Relaxed structures from a DFT study of Sr on Sb's site in Sb2Se3 (Pnma)

They can include metastable forms and reference structures, such as a clean host or a free molecule. Learned potentials proposed many of the starting structures, and made any amorphous part.

A periodic cell (Sb23Se36Sr, charge +1), relaxed in HSE06:
60
Lattice="0 0 -11.609 0 -11.9659 0 -12.0115 0 0" pbc="T T T"
Sb -4.316 -8.939 -11.262
Sb -4.242 -1.008 -11.279
Sb -4.26 -4.983 -11.195
Se -10.529 -8.807 -11.031
Se -10.433 -4.924 -10.922
Se -10.258 -0.904 -10.507
Se -6.634 -8.974 -10.154
Se -6.559 -1.017 -10.187
Se -6.607 -4.987 -10.136
Sb -11.643 -6.921 -9.703
Se -3.532 -10.965 -9.464
Sr -0.333 -10.853 -9.547
Se -3.475 -6.983 -9.429
Sb -11.639 -3.033 -9.442
Se -3.436 -2.989 -9.439
Se -9.457 -11.64 -8.629
Se -9.57 -6.973 -7.986
Se -9.474 -3.105 -7.952
Sb -5.613 -10.958 -7.769
Sb -5.581 -6.952 -7.844
Sb -5.537 -2.972 -7.834
Se -0.653 -1.018 -7.262
Se -0.714 -8.936 -7.204
Se -0.621 -4.961 -7.21
Se -4.464 -8.955 -6.46
Se -4.451 -4.971 -6.447
Se -4.443 -0.96 -6.443
Sb -10.259 -1.064 -6.349
Sb -10.255 -5.011 -6.199
Sb -10.419 -8.789 -6.104
Sb -1.715 -3.019 -5.373
Sb -1.774 -10.872 -5.254
Se -7.568 -11.015 -5.244
Se -7.558 -7.034 -5.2
Sb -1.827 -6.945 -5.247
Se -7.538 -3.034 -5.201
Se -11.348 -7.036 -4.354
Se -11.409 -10.955 -4.272
Se -11.364 -2.933 -4.321
Sb -6.426 -9.021 -3.855
Sb -6.455 -1.028 -3.855
Sb -6.442 -5.034 -3.807
Se -2.478 -8.909 -3.498
Se -2.374 -4.967 -3.508
Se -2.503 -1.011 -3.539
Se -8.536 -9.005 -2.246
Se -8.55 -4.992 -2.235
Se -8.551 -1.004 -2.221
Sb -0.317 -0.921 -2.182
Sb -0.253 -8.907 -1.807
Sb -0.253 -4.906 -1.826
Se -5.383 -10.979 -1.507
Se -5.397 -6.986 -1.533
Se -5.365 -3.011 -1.541
Se -1.552 -10.938 -0.742
Se -1.539 -6.886 -0.613
Se -1.357 -2.903 -0.585
Sb -7.759 -7.031 -0.466
Sb -7.73 -11 -0.447
Sb -7.693 -3.012 -0.44

A periodic cell (Sb23Se36Sr, net moment 1 μB), relaxed in HSE06:
60
Lattice="0 0 -11.609 0 -11.9659 0 -12.0115 0 0" pbc="T T T"
Sb -4.289 -8.95 -11.199
Sb -4.291 -4.98 -11.166
Sb -4.286 -1.014 -11.195
Se -10.46 -8.8 -11.055
Se -10.472 -1.147 -11.061
Se -10.415 -4.98 -10.998
Se -6.635 -8.991 -10.133
Se -6.621 -4.998 -10.086
Se -6.638 -1.015 -10.139
Sb -11.639 -6.938 -9.757
Sb -11.635 -3.008 -9.756
Sr -0.144 -10.951 -9.576
Se -3.514 -10.972 -9.414
Se -3.473 -6.995 -9.396
Se -3.47 -2.983 -9.394
Se -9.488 -10.942 -8.026
Se -9.548 -6.962 -8.044
Se -9.545 -2.982 -8.046
Sb -5.588 -6.956 -7.805
Sb -5.584 -2.971 -7.8
Sb -5.608 -10.947 -7.708
Se -0.656 -8.945 -7.233
Se -0.695 -4.961 -7.21
Se -0.652 -0.981 -7.234
Se -4.452 -4.962 -6.45
Se -4.43 -8.951 -6.431
Se -4.428 -0.974 -6.429
Sb -10.256 -9.005 -6.329
Sb -10.342 -4.958 -6.251
Sb -10.25 -0.915 -6.342
Sb -1.695 -10.93 -5.286
Sb -1.733 -6.929 -5.331
Sb -1.738 -2.966 -5.32
Se -7.51 -7.049 -5.175
Se -7.507 -3.031 -5.179
Se -7.452 -11.026 -5.148
Se -11.329 -10.956 -4.277
Se -11.39 -6.954 -4.266
Se -11.389 -2.987 -4.261
Sb -6.353 -9.005 -3.787
Sb -6.424 -5.036 -3.799
Sb -6.342 -1.067 -3.794
Se -2.471 -8.948 -3.531
Se -2.52 -4.959 -3.548
Se -2.472 -0.981 -3.526
Se -8.498 -8.997 -2.233
Se -8.545 -5.008 -2.239
Se -8.489 -1.023 -2.24
Sb -0.358 -4.968 -2.054
Sb -0.334 -8.934 -1.945
Sb -0.328 -1.02 -1.948
Se -5.392 -10.986 -1.478
Se -5.376 -6.978 -1.489
Se -5.38 -3.027 -1.486
Se -1.569 -10.963 -0.693
Se -1.539 -6.944 -0.658
Se -1.538 -2.99 -0.648
Sb -7.738 -11.009 -0.423
Sb -7.75 -7.042 -0.442
Sb -7.755 -2.994 -0.446

A periodic cell (Sb23Se36Sr, charge -1), relaxed in HSE06:
60
Lattice="0 0 -11.609 0 -11.9659 0 -12.0115 0 0" pbc="T T T"
Sb -4.288 -8.934 -11.196
Sb -4.295 -4.968 -11.175
Sb -4.286 -1.002 -11.197
Se -10.468 -8.826 -11.079
Se -10.47 -1.196 -11.097
Se -10.429 -5.016 -11.022
Se -6.639 -8.978 -10.128
Se -6.628 -4.985 -10.094
Se -6.642 -1 -10.137
Sb -11.581 -6.976 -9.713
Sb -11.585 -3.037 -9.73
Sr -0.086 -10.986 -9.593
Se -3.521 -10.96 -9.407
Se -3.486 -6.979 -9.392
Se -3.483 -2.972 -9.392
Se -9.469 -10.979 -8.008
Se -9.52 -6.976 -8.019
Se -9.525 -3.018 -8.035
Sb -5.606 -6.945 -7.812
Sb -5.601 -2.959 -7.807
Sb -5.625 -10.935 -7.728
Se -0.619 -8.972 -7.245
Se -0.658 -4.978 -7.199
Se -0.626 -0.999 -7.242
Se -4.466 -4.95 -6.458
Se -4.448 -8.937 -6.444
Se -4.448 -0.963 -6.439
Sb -10.225 -9.067 -6.307
Sb -10.229 -0.956 -6.321
Sb -10.308 -5.01 -6.212
Sb -1.7 -10.942 -5.301
Sb -1.728 -6.951 -5.341
Sb -1.735 -2.977 -5.335
Se -7.512 -7.029 -5.156
Se -7.51 -3.013 -5.157
Se -7.449 -11.005 -5.131
Se -11.338 -10.973 -4.313
Se -11.403 -6.974 -4.275
Se -11.412 -2.997 -4.268
Sb -6.338 -8.991 -3.782
Sb -6.414 -5.021 -3.793
Sb -6.33 -1.051 -3.788
Se -2.485 -8.962 -3.552
Se -2.533 -4.971 -3.573
Se -2.486 -0.975 -3.546
Se -8.486 -8.986 -2.234
Se -8.537 -4.997 -2.234
Se -8.482 -1.008 -2.236
Sb -0.38 -4.961 -2.055
Sb -0.333 -1.01 -1.959
Sb -0.34 -8.921 -1.942
Se -5.395 -10.969 -1.465
Se -5.387 -6.965 -1.469
Se -5.385 -3.009 -1.472
Se -1.58 -10.957 -0.686
Se -1.557 -6.946 -0.661
Se -1.554 -2.983 -0.663
Sb -7.75 -10.993 -0.418
Sb -7.772 -7.03 -0.431
Sb -7.771 -2.981 -0.431

A periodic cell (Sb23Se36Sr, charge +1), relaxed in DD-RSH-CAM:
60
Lattice="0 0 -11.609 0 -11.9659 0 -12.0115 0 0" pbc="T T T"
Sb -4.309 -8.941 -11.261
Sb -4.234 -1.008 -11.279
Sb -4.254 -4.983 -11.196
Se -10.526 -8.815 -11.032
Se -10.434 -4.925 -10.924
Se -10.254 -0.892 -10.507
Se -6.56 -1.018 -10.182
Se -6.637 -8.974 -10.149
Se -6.61 -4.987 -10.129
Sb -11.654 -6.926 -9.704
Se -3.528 -10.965 -9.457
Sr -0.332 -10.854 -9.547
Se -3.469 -6.984 -9.423
Sb -11.651 -3.026 -9.442
Se -3.427 -2.989 -9.433
Se -9.457 -11.628 -8.628
Se -9.562 -6.979 -7.99
Se -9.471 -3.104 -7.959
Sb -5.627 -10.957 -7.765
Sb -5.59 -6.952 -7.841
Sb -5.544 -2.971 -7.831
Se -0.657 -1.018 -7.264
Se -0.716 -8.934 -7.207
Se -0.625 -4.963 -7.216
Se -4.465 -8.955 -6.452
Se -4.451 -4.97 -6.438
Se -4.443 -0.957 -6.433
Sb -10.253 -1.062 -6.346
Sb -10.251 -5.012 -6.199
Sb -10.41 -8.796 -6.107
Sb -1.722 -3.02 -5.373
Se -7.571 -11.017 -5.254
Sb -1.781 -10.873 -5.257
Sb -1.83 -6.943 -5.251
Se -7.559 -7.035 -5.209
Se -7.538 -3.036 -5.212
Se -11.342 -7.034 -4.352
Se -11.405 -10.957 -4.269
Se -11.36 -2.935 -4.316
Sb -6.417 -9.021 -3.858
Sb -6.448 -1.031 -3.859
Sb -6.434 -5.035 -3.81
Se -2.485 -8.908 -3.495
Se -2.378 -4.966 -3.501
Se -2.506 -1.014 -3.534
Se -8.542 -9.006 -2.252
Se -8.558 -4.991 -2.241
Se -8.56 -1.005 -2.227
Sb -0.309 -0.92 -2.185
Sb -0.244 -8.909 -1.807
Sb -0.241 -4.902 -1.821
Se -5.379 -10.979 -1.515
Se -5.395 -6.986 -1.54
Se -5.362 -3.013 -1.55
Se -1.553 -10.94 -0.74
Se -1.537 -6.884 -0.605
Se -1.358 -2.898 -0.577
Sb -7.767 -7.03 -0.467
Sb -7.735 -10.999 -0.449
Sb -7.699 -3.01 -0.441

A periodic cell (Sb23Se36Sr, net moment 1 μB), relaxed in DD-RSH-CAM:
60
Lattice="0 0 -11.609 0 -11.9659 0 -12.0115 0 0" pbc="T T T"
Sb -4.28 -8.948 -11.202
Sb -4.288 -4.983 -11.17
Sb -4.279 -1.019 -11.199
Se -10.453 -8.804 -11.061
Se -10.465 -1.147 -11.064
Se -10.418 -4.982 -11.006
Se -6.63 -8.994 -10.12
Se -6.622 -4.997 -10.076
Se -6.635 -1.014 -10.125
Sb -11.647 -6.942 -9.757
Sb -11.645 -3.008 -9.757
Sr -0.134 -10.95 -9.576
Se -3.522 -10.972 -9.411
Se -3.476 -6.993 -9.387
Se -3.472 -2.988 -9.388
Se -9.538 -2.975 -8.051
Se -9.475 -10.942 -8.033
Se -9.535 -6.966 -8.05
Sb -5.601 -6.953 -7.794
Sb -5.595 -2.973 -7.789
Sb -5.627 -10.946 -7.694
Se -0.659 -8.943 -7.23
Se -0.695 -4.958 -7.218
Se -0.654 -0.984 -7.235
Se -4.43 -8.949 -6.426
Se -4.455 -4.962 -6.436
Se -4.431 -0.976 -6.421
Sb -10.247 -9.005 -6.324
Sb -10.331 -4.961 -6.256
Sb -10.243 -0.916 -6.334
Sb -1.703 -10.934 -5.29
Sb -1.741 -6.924 -5.329
Sb -1.745 -2.969 -5.32
Se -7.455 -11.029 -5.153
Se -7.511 -7.053 -5.182
Se -7.508 -3.028 -5.187
Se -11.331 -10.953 -4.269
Se -11.387 -6.959 -4.263
Se -11.386 -2.984 -4.26
Sb -6.34 -9.006 -3.797
Sb -6.417 -5.035 -3.807
Sb -6.327 -1.069 -3.803
Se -2.478 -8.946 -3.53
Se -2.536 -4.957 -3.537
Se -2.485 -0.983 -3.52
Se -8.487 -1.02 -2.25
Se -8.493 -8.997 -2.241
Se -8.545 -5.006 -2.245
Sb -0.35 -4.967 -2.061
Sb -0.324 -1.014 -1.951
Sb -0.33 -8.934 -1.945
Se -5.39 -10.985 -1.488
Se -5.382 -6.976 -1.505
Se -5.383 -3.032 -1.501
Se -1.573 -10.962 -0.689
Se -1.536 -6.941 -0.648
Se -1.535 -2.988 -0.641
Sb -7.743 -11.01 -0.423
Sb -7.756 -7.043 -0.439
Sb -7.76 -2.989 -0.444

A periodic cell (Sb23Se36Sr, charge -1), relaxed in DD-RSH-CAM:
60
Lattice="0 0 -11.609 0 -11.9659 0 -12.0115 0 0" pbc="T T T"
Sb -4.278 -8.932 -11.2
Sb -4.288 -4.97 -11.181
Sb -4.276 -1.005 -11.199
Se -10.468 -8.832 -11.086
Se -10.471 -1.194 -11.104
Se -10.44 -5.017 -11.031
Se -6.632 -8.98 -10.116
Se -6.626 -4.984 -10.086
Se -6.636 -0.999 -10.126
Sb -11.595 -6.98 -9.716
Sb -11.599 -3.034 -9.733
Sr -0.082 -10.988 -9.591
Se -3.526 -10.959 -9.401
Se -3.488 -6.977 -9.382
Se -3.486 -2.977 -9.384
Se -9.456 -10.978 -8.018
Se -9.524 -6.982 -8.02
Se -9.527 -3.012 -8.036
Sb -5.616 -6.943 -7.798
Sb -5.611 -2.959 -7.794
Sb -5.642 -10.934 -7.715
Se -0.621 -8.965 -7.247
Se -0.657 -4.977 -7.218
Se -0.63 -1.005 -7.243
Se -4.445 -8.935 -6.437
Se -4.465 -4.948 -6.445
Se -4.446 -0.963 -6.43
Sb -10.22 -9.07 -6.301
Sb -10.225 -0.952 -6.314
Sb -10.304 -5.009 -6.212
Sb -1.702 -10.942 -5.308
Sb -1.731 -6.943 -5.342
Sb -1.74 -2.986 -5.336
Se -7.518 -7.033 -5.163
Se -7.515 -3.011 -5.165
Se -7.454 -11.007 -5.137
Se -11.337 -10.973 -4.299
Se -11.394 -6.981 -4.273
Se -11.404 -2.989 -4.268
Sb -6.325 -8.993 -3.794
Sb -6.407 -5.022 -3.804
Sb -6.317 -1.053 -3.799
Se -2.483 -8.956 -3.554
Se -2.546 -4.97 -3.561
Se -2.486 -0.979 -3.547
Se -8.483 -8.985 -2.245
Se -8.535 -4.998 -2.241
Se -8.48 -1.007 -2.247
Sb -0.371 -4.96 -2.056
Sb -0.324 -1.007 -1.958
Sb -0.331 -8.922 -1.938
Se -5.396 -10.968 -1.473
Se -5.395 -6.964 -1.482
Se -5.392 -3.011 -1.483
Se -1.579 -10.958 -0.683
Se -1.551 -6.943 -0.65
Se -1.547 -2.983 -0.652
Sb -7.759 -10.993 -0.419
Sb -7.781 -7.031 -0.427
Sb -7.781 -2.977 -0.428
